ScZn2SbO6 (R3, no. 146) | r²SCAN | formation energy per atom -2.18 eV atom⁻¹
Ag2HgSnSe2S2 (C2) | r²SCAN+rVV10 | formation energy per atom -0.28 eV atom⁻¹
AlInO2 (R-3m, no. 166) | r²SCAN+rVV10 | formation energy per atom -2.44 eV atom⁻¹
AuCa (Cmcm, no. 63) | r²SCAN | formation energy per atom -0.85 eV atom⁻¹
Hf2TiN3 (P63/mmc) | r²SCAN | formation energy per atom -1.79 eV atom⁻¹
CoNd3Ge2 (Pnma, no. 62) | r²SCAN | formation energy per atom -0.70 eV atom⁻¹
ZrSi2-type hafnium digermanide | r²SCAN | formation energy per atom -0.48 eV atom⁻¹
TlSr2SbO6 (R-3) | r²SCAN | formation energy per atom -2.12 eV atom⁻¹
In2Ti2N (R-3m, no. 166) | r²SCAN | formation energy per atom -0.93 eV atom⁻¹
OsNiCa2O6 (P2_1/c, no. 14) | r²SCAN | formation energy per atom -2.09 eV atom⁻¹
BaRh2Si9 (C2/c) | r²SCAN | formation energy per atom -0.39 eV atom⁻¹
C15 Pt2Ca | r²SCAN | formation energy per atom -1.03 eV atom⁻¹
Mn3Mg2O8 (C2/m, no. 12) | r²SCAN+U | formation energy per atom -2.26 eV atom⁻¹
fct PtCo | r²SCAN | formation energy per atom -0.14 eV atom⁻¹
Mn4LaSi2 (P4_2/mnm, no. 136) | r²SCAN | formation energy per atom -0.44 eV atom⁻¹
FeNbO4 (C2/m) | r²SCAN+U | formation energy per atom -2.47 eV atom⁻¹
Th3P4-type La3Se4 | r²SCAN | formation energy per atom -2.31 eV atom⁻¹; vs experimental value: formation enthalpy = -1340 kJ/mol (298 K)
MnSc6As2 (P-62m, no. 189) | r²SCAN | formation energy per atom -0.78 eV atom⁻¹
Ag2Tl2GeTe4 (P2/c, no. 13) | vdW-DF-cx | formation energy per atom -0.09 eV atom⁻¹
CrLi6H8 (Fm-3m, no. 225) | r²SCAN | formation energy per atom -0.36 eV atom⁻¹
Al2Cu2TeS3 (C2, no. 5) | r²SCAN | formation energy per atom -0.79 eV atom⁻¹
AlMnHf (Amm2, no. 38) | r²SCAN | formation energy per atom -0.39 eV atom⁻¹
Mo3InSe3 (P6_3/m, no. 176) | r²SCAN | formation energy per atom -0.52 eV atom⁻¹
Pr2CuFeO6 (P21/c) | r²SCAN+U | formation energy per atom -2.50 eV atom⁻¹
Ti3Zr2Ge4 (P2_1/c, no. 14) | r²SCAN | formation energy per atom -0.89 eV atom⁻¹
In2Zr3Te6 (C2/m) | r²SCAN+rVV10 | formation energy per atom -0.81 eV atom⁻¹
MgKP (P4/nmm, no. 129) | r²SCAN+rVV10 | formation energy per atom -0.82 eV atom⁻¹
YFe2Si2 (I4/mmm) | GGA-PBEsol | formation energy per atom -0.75 eV atom⁻¹
Co7Ti (P-6m2, no. 187) | r²SCAN | formation energy per atom 0.01 eV atom⁻¹
CaSnSe2 (R-3m) | r²SCAN+rVV10 | formation energy per atom -1.33 eV atom⁻¹
HfTi5N6 (C2/m) | r²SCAN | formation energy per atom -1.92 eV atom⁻¹
InKSe2 (I-42d, no. 122) | HSE | formation energy per atom -1.01 eV atom⁻¹